DFT results

(100) ordered Ti2In0.5Ga0.5 surface [C2/m, monoclinic], 13.5 Å thick; r2SCAN; average nearest-neighbor distance 2.753 angstrom; slab thickness d between the centres of the outermost atoms 12.08 angstrom; shortest nearest-neighbor distance 2.694 angstrom
(100) Al2BAs3 surface [I-4m2, tetragonal], 3.8 Å thick; HSE06; calculated Eg (direct) 1.930 eV
Ta2WMo5N8 [P3m1, trigonal]; r²SCAN+SOC (remark: doubtful: it includes the strain energy of another functional's geometry); E_form -0.59 eV atom⁻¹
SrPdGe3 [I4mm, tetragonal], Cd_Pd defect, substitution level 1/5; PBEsol; average DOS within approximately ±0.4 eV of the Fermi level 0.307 states/eV per atom
Ba5Sr4Ca4 [P-1, triclinic], neutral Vac_Ca defect (site 1 of 2), pure-element reservoirs, 26-atom supercell; PBEsol; defect formation energy 0.81 eV
Ag5Zn2Ga4 [P-1], neutral Ag vacancy (site 2 of 3), 33-atom cell; HSE06; average DOS within approximately ±0.4 eV of the Fermi level 0.234 states/eV per atom
(0001) VRh3 surface [P6_3/mmc, hexagonal], 6.4 Å thick; HSE12; average DOS within approximately ±0.2 eV of the Fermi level 0.472 states/eV per atom
BaCaRh6Ge4 [P6/mmm, hexagonal]; PBEsol (remark: doubtful: the cell and its end members may not have kept one structure); energy relative to the composition-weighted average of BaRh3Ge2 and CaRh3Ge2 in their P6/mmm forms 11.82 meV/atom
Fe4Pt3Ni [P4/mmm, tetragonal]; EAM (force field); V/N 12.4 A^3/atom
In2Ga6Se7S [Cm, monoclinic]; rVV10 (remark: without LO-TO splitting); highest Γ-point phonon frequency 292 cm^-1
(101) BaGaSbF surface [P4/nmm, tetragonal], 8.3 Å thick; optB88-vdW (remark: doubtful: it includes the strain energy of another functional's geometry); surface energy γ 0.42 J m-2
(11-20) HfTiN surface [P3m1, trigonal], 15.5 Å thick; SOGGA; average DOS within approximately ±0.2 eV of the Fermi level 0.839 states/eV per atom
Ir3Rh3Co10 [C2, monoclinic]; PBEsol; V/N 11.7 A^3/atom
Co2AlSi2 [P-3m1, trigonal], Be_Si defect, 16.7% Be substitution; HSE03; average DOS within approximately ±0.4 eV of the Fermi level 0.395 states/eV per atom
Co4Pd3Pt2Ni4 [Cm, monoclinic]; optPBE-vdW; magnetic moment per atom 0.88 Bohr magnetons per atom
Rh2CoSb [I4/mmm, tetragonal]; rVV10; average DOS within approximately ±0.2 eV of the Fermi level 0.409 states/eV per atom; Fermi-surface average of vF 4.683 10⁵ m/s; electron spin polarization in an energy window around EF -3.32 %; max. atomic spin moment ms 1.603 Bohr magnetons [experimental value: ordered moment = 1.95 μB (single crystal, for Co, 25 K, XMCD sum rules)]
(100) La6PtZn5 surface [Cmmm, orthorhombic], 7.8 Å thick; PBEsol; calculated band gap 0.00 eV
La2Au3CuAl4 [P-4m2, tetragonal]; r²SCAN+SOC; V/N 20.2 A^3/atom
(101) CoAuSn4 surface [P4/mmm, tetragonal], 7.4 Å thick; PBEsol; surface energy γ 0.59 J m-2
antimony telluride (Sb2Te3), atomically thin sheet; HISS; calculated widest gap in the density of states around EF 1.167 eV; calculated energy separation between the highest filled and lowest empty states 1.167 eV
Sc4AsTe4 [C2/m, monoclinic], neutral Vac_Te defect (4-fold site), pure-element reservoirs, 27-atom supercell; HSE06 (remark: doubtful: it includes the strain energy of another functional's geometry); defect formation energy 3.61 eV
(110) HfFePtAl surface [F-43m, cubic], 10.9 Å thick; PBEsol (remark: doubtful); average DOS within approximately ±0.2 eV of the Fermi level 0.550 states/eV per atom; electron spin polarization in an energy window around EF -2.64 %; max. atomic spin moment ms 1.647 Bohr magnetons
InGeTe3 [P-31m, trigonal]; r2SCAN; effective mass of electrons 0.39 m0
TaIr [P4/mmm, tetragonal]; r2SCAN; length of lattice vector a 2.868 angstrom; cell length c 3.848 angstrom
ordered WS1.5Te0.5 [P2/m, monoclinic], atomically thin sheet, 2 ML; r²SCAN+D3(BJ)-ATM+SOC; effective mass of electrons 0.56 m0
Zn3Ta2O8 [C2/c, monoclinic], Pd_Ta defect, substitution level 1/4; r²SCAN+rVV10 (remark: doubtful: it includes the strain energy of another functional's geometry); substitutional energy 10.80 eV
Ti2RhPtCuAgAl2 [I-4, tetragonal]; r²SCAN-L (remark: doubtful: it includes the strain energy of another functional's geometry); E_form -0.57 eV atom⁻¹
Mg2NiO4 [Imma], Pd substituting for Ni, 1 in 8; r²SCAN+rVV10; calculated widest gap in the density of states around EF 0.538 eV; calculated energy separation between the highest filled and lowest empty states 0.538 eV
Sc2Au3In [P-3m1, trigonal]; PBEsol; wavenumber of the lowest-lying optical phonon at the Brillouin zone centre (negative if imaginary) 36.89 cm^-1
TiTaIn2 [P4/mmm, tetragonal]; PBEsol; Debye temperature derived from elastic moduli 305.1 K
RuPt2Ni2Al5 [P4mm, tetragonal]; r²SCAN+rVV10; V/N 13.0 A^3/atom
Sr2CaP2O8 [R-3m, rhombohedral]; r2SCAN; hole effective mass (harmonic mean over directions) 2.265 m0; Voigt–Reuss–Hill shear modulus 51.53 GPa; VRH Young's modulus 132.3 GPa; stiffness matrix element C11 167.6 GPa; stiffness matrix element C12 68.50 GPa; stiffness matrix element C13 57.31 GPa